Computed values

Compound; Symmetry; System; experimental value; Theory; Remark; Result
Al1 Cu1 S1 Se1; No. 7; P1 chemical order, 50% hetero-pairs; -; mBEEF; doubtful: it includes the strain energy of another functional's geometry; energy relative to the I212121 ordering -1.228 meV atom⁻¹
Ba3 O7 Ti2; No. 44; -; -; r2SCAN meta-GGA; doubtful: two programs disagree under PBEsol; electron effective mass m* 0.92 mₑ
silica; No. 4; applied [100]–[010] shear of +3%; -; r2SCAN+D3(BJ); -; "orientationally averaged effective hole mass (harmonic average) 2.688 mₑ; strain energy 1.153 meV atom⁻¹; stress in shear 0.796 GPa"
CaPdAgSn2; I-4m2; -; -; LAK; -; theoretical energy gap 0.00 eV
Au1 Bi1 Ca1; No. 186; biaxial ε_∥ = +3%, (0001) plane; -; r2SCAN meta-GGA; -; "electronic density of states near the Fermi level (within about 0.2 eV) 0.098 states/eV per atom; strain energy 18.59 meV atom⁻¹; mean in-plane stress σ_∥ (positive = tensile) 3.592 GPa"
Bi1 S1 Sc2; No. 166; -; -; HSE06 hybrid DFT; -; Debye characteristic temperature from elastic data 328.8 K
Fe1 Hf2 Ir1; No. 123; -; -; r2SCAN meta-GGA; -; "electronic density of states near the Fermi level (within about 0.2 eV) 0.673 states/eV per atom; average Fermi velocity 4.263 10⁵ m/s; spin polarization ratio near the Fermi energy -9.37 %; largest local spin magnetic moment μ_spin 2.128 Bohr magnetons"
wolframite-type gallium tantalate; -; +3% (001) biaxial strain, out-of-plane dimension fixed; unstrained GaTaO4 (P2/c): band gap 4.61 eV (powder, diffuse reflectance); r2SCANh; -; theoretical energy gap 4.80 eV
O5 S1 Sb2; No. 8; external pressure of 5 GPa; -; HSE06 hybrid DFT; -; volume 13.7 A^3/atom
Nb8 Ta1 Zr3; No. 160; -; -; DFT (PBEsol); -; electronic density of states near the Fermi level (within about 0.4 eV) 1.425 states/eV per atom
silver indium telluride; No. 4; -; AgInTe2 (chalcopyrite, I-42d): density 6.08 g/cm³; r2SCAN meta-GGA; -; "ρ 5.792 g/cc; average nearest-neighbour interatomic distance 2.774 Å; lattice parameter a 7.903 Å; unit-cell edge length b 7.548 Å; c-axis lattice parameter 9.187 Å; lattice parameter β (conventional cell) 90.19 deg"
As1 Ga6 P2 Sb3; No. 156; -; -; DFT-LDA; -; volume 24.1 A^3/atom
Al2 Rh1 Ti2; No. 160; -; -; SevenNet-0 (machine-learned potential); -; volume 16.1 A^3/atom
Ge4 S3 Te1; No. 12; -; -; PET-OMat-S (machine-learned potential); -; volume 21.9 A^3/atom
In4 O8 Si1; No. 12; external pressure of 8 GPa; -; r2SCAN meta-GGA; -; volume 12.0 A^3/atom
Bi4 S1 Se3 Te2; No. 160; -; -; r2SCAN+D3(BJ); -; formation energy per atom -0.37 eV atom⁻¹
Heusler MnNi2Sb; No. 225; -; a = 6.013 Å (Cu2AlMn type (L21)); DFT (PBEsol); -; "lattice parameter a 5.970 Å; ρ 9.178 g/cc; average nearest-neighbour interatomic distance 2.585 Å"
Co1 Cs1 Cu1 S2; No. 119; uniaxial strain ∥ [001]: +1.5%; -; DFT (PBEsol); -; "lattice parameter a 3.821 Å; c-axis lattice parameter 14.02 Å; ρ 5.184 g/cc; average nearest-neighbour interatomic distance 2.540 Å; shortest Co–neighbor distance in the first coordination shell 2.299 Å; maximum first-shell Co–neighbour separation r_max 2.299 Å"
Pt2 Sn1 U1; No. 194; biaxial ε_∥ = +1.6%, (0001) plane; -; HSE06 hybrid DFT; doubtful; volume 22.1 A^3/atom
In2 Pd1 Y6; No. 189; -; -; MACE-MPA-0 (machine-learned potential); -; "elastic modulus C44 27.02 GPa; Poisson's ratio (Hill) 0.289; longitudinal sound speed in the polycrystalline material 3.504 km/s; v_t (polycrystal) 1.908 km/s; Debye characteristic temperature from elastic data 207.6 K"
Al1 As4 Ga2 In1; No. 6; -; -; r2SCAN meta-GGA; -; "lattice parameter a 7.076 Å; unit-cell edge length b 4.088 Å; c-axis lattice parameter 7.085 Å; ρ 4.991 g/cc; average nearest-neighbour interatomic distance 2.475 Å; lattice parameter β (conventional cell) 109.4 deg"
Ag1 Au1 Ni1 Pd3; No. 187; -; -; PET-OMat-S (machine-learned potential); -; volume 15.8 A^3/atom
Cr3 N1 Ni1; No. 115; fixed Cr3PtN cell; -; OFR2; -; magnetic moment 0.00 μ_B/atom
In1 Pt1 Ti6; No. 200; external pressure of 1.5 GPa; -; r2SCAN meta-GGA; -; "lattice parameter a 5.103 Å; ρ 7.462 g/cc; average nearest-neighbour interatomic distance 2.549 Å; shortest In–neighbor distance in the first coordination shell 2.876 Å; maximum first-shell In–neighbour separation r_max 2.876 Å; volume change -1.051 %"